Task: estimate the rev-vdW-DF2 result for AgCrP2S6 [P2/c] (-2.4% uniaxial strain along [001]) (remark: not the ground state).
Answer: mean atomic volume 20 Å^3/atom
When unstrained AgCrP2S6 (P2/c) is measured, the volume is 20.25 Å³/atom (293 K, diffraction).

Task: estimate the GGA-PBEsol result for SnZnSe3 [R-3, No. 148].
Answer: lowest q = 0 optical phonon frequency ν_opt (minus sign if imaginary) 47.44 cm-1